Formula  Symmetry  Method  Bulk modulus [GPa]  lab value
copper cobalt oxide Cu3Co3O8  C2/m, monoclinic  r2SCAN+U  203  -
sodium copper osmium oxide NaCu3Os4O12  Im-3, cubic  r2SCAN+U  242  -
iron gallium germanide Fe6GaGe  Fm-3m, cubic  r²SCAN  155  -
Cr4Co11H15  I4/m  r²SCAN  145  -
InZr3F13  R-3m  r2SCAN+rVV10  46  -
Cu2O4Se  Cc, monoclinic  r2SCAN+U  87  Cu2O4Se (cubic, P213): bulk modulus 74.8 GPa (quoted from earlier high-pressure experiment)
manganese iron sulfide Mn4Fe3S7  Pmmn, orthorhombic  PBEsol  22  -
iron molybdenum oxide Fe3MoO6  R-3, rhombohedral  r2SCAN+U  166  -
molybdenum manganese carbide MoMnC  P21/c, monoclinic  r²SCAN  208  -
Co2Ge3S8  P-4, tetragonal  r²SCAN  38  -
wurtzite GaN  -  r2SCAN+rVV10  201  bulk modulus 210 GPa (isotropic average of measured elastic constants)
GeVO3  R-3, rhombohedral  r2SCAN+U  204  -